Crystal  Symmetry  Case  Theory  Remark  Result  experimental value
MnZn2CoSe4  #111  +1.5% axial strain in the [001] direction  HSE  -  calculated band gap 1.91 eV  -
CaMgAu2  P4/mmm  -  LDA  -  density of states within about 0.2 eV of the Fermi level 0.405 states/eV per atom; mean Fermi velocity 7.972 10⁵ m/s  -
CuAgGaBO4  #82  -  HISS  doubtful  calculated band gap 2.48 eV  -
SnSi5  #119  lattice parameters set to GeSi5 values  v2-sregTM  -  calculated smallest direct gap 0.180 eV  -
AuCN  #183  -  RPA@r2SCAN  -  energy of formation 0.45 eV/atom  -
CoPtF6  R-3  +1.6% biaxial strain in the (10-10) plane  HSE  without LO-TO splitting  top optical phonon 626 cm-1  -
InAl3P2As2  Cm  -  GGA-PBEsol  -  energy of formation -0.42 eV/atom  -
CO2  #136  at 2 GPa  SevenNet-0+D3(BJ) (machine-learned potential)  doubtful: it relaxed to a cell whose proportions differ from the given one's by over 8%  volume 12.8 Å³/atom  CO2 (Pa-3) at ambient pressure: volume = 14.82 Å³/atom (150 K, diffraction)
LiAg2In3O6  #12  -  GGA-PBEsol  doubtful  mean electronic relative permittivity 4.905; long-wavelength refractive index (mean over directions) 2.215  -
Rb4AuICl2  #10  -  GGA-PBEsol  -  bulk modulus 13 GPa  -
Sc2Se  #164  -  r²SCAN  -  phonon-limited resistivity at 300 K 78.1 μΩ cm  -
Zr2N  Pnnm  -  HSE12s+SOC  doubtful: it includes the strain energy of another functional's geometry  energy relative to the P42/mnm structure 0.04 meV/atom  -